DFT results

compound; space group; functional; volume [A^3/atom]; measured
awaruite (FeNi₃); -; HSE06+D3; 10.8; volume 11.14 Å³/atom (diffraction)
yellow-phase CsSnI3; Pnma; optB88-vdW; 44.0; volume 43.59 Å³/atom (300 K, diffraction)
stibiocolumbite (NbSbO₄); -; B3LYP; 14.3; volume 13.47 Å³/atom (diffraction)
pyrite-type rhodium diselenide; Pa3̄; BEEF-vdW; 19.3; volume 17.84 Å³/atom (diffraction)